First-principles data

| compound | symmetry | case | theory | remark | result | experiment |
|---|---|---|---|---|---|---|
| rhombohedral Sb$_{2}$Te$_{3}$ | R-3m, #166 | - | rev-vdW-DF2 | without LO-TO splitting | maximum zone-center phonon frequency (no LO-TO splitting) 162 1/cm | highest zone-centre phonon 165 cm⁻¹ (rhombohedral, Raman spectroscopy) |
| ZnO | - | structure relaxed at the r²SCAN level | hybrid DFT (HSE06) | on the structure from r²SCAN | electronic part of the relative permittivity (ε$_{el}$) 3.73 | electronic permittivity 3.7 (optical frequencies) |
| aluminate sodalite WAl$_{6}$Ca$_{4}$O$_{16}$ | I-43m, #217 | - | AM05 | - | average volume per atom 15.3 Å^3/atom | volume 14.85 Å³/atom (diffraction) |
| B1 NaI | - | - | DFT-PBEsol | - | elastic constant C$_{33}$ 35.9 GPa; elastic constant C$_{44}$ 6.8 GPa; elastic constant C$_{66}$ 6.8 GPa | C44 7.33 GPa (300 K) |
| pyrite-type PtSb$_{2}$ | Pa-3, #205 | - | DFT (LDA) | - | longitudinal sound speed 4.44 km/s; speed of sound (shear) 2.46 km/s; θ$_{D}$ 289 K | Debye temperature 330 K (pyrite, single crystal, 0 K, calorimetric, approximate) |
| corundum-type Ti$_{2}$O$_{3}$ | - | - | DFT (LDA) | - | net spin moment 0.00 μ_B/atom | - |
| monoclinic Cr$_{2}$K$_{3}$P$_{3}$S$_{12}$ | P2$_{1}$/c, #14 | - | optB88-vdW | it relaxed far from the starting structure | lattice constant a 9.706 Å; b 11.922 Å; lattice parameter c 19.431 Å; unit cell parameter beta 113.71 degrees | - |
| L12 Ni$_{3}$Fe | Pm-3m, #221 | - | HSEsol | - | elastic constant C$_{33}$ 283 GPa; elastic constant C$_{44}$ 155 GPa; elastic constant C$_{66}$ 155 GPa | C44 124 GPa (298 K) |
| scheelite SrWO4 | I41/a | - | hybrid DFT (HSE06) | - | average volume per atom 14.8 Å^3/atom | - |
| anglesite (PbSO4) | Pnma | - | DFT-PBE | - | computed E$_{gap}$ 4.01 eV | - |
| monoclinic MnCoNiLi$_{3}$O$_{6}$ | C2, #5 | - | DFT (LDA) | - | average volume per atom 7.9 Å^3/atom | - |
| orthorhombic LuLa$_{3}$Se$_{6}$ | Pnnm, #58 | - | PBE+D3 | - | average volume per atom 26.5 Å^3/atom | volume 26.68 Å³/atom (193 K, diffraction) |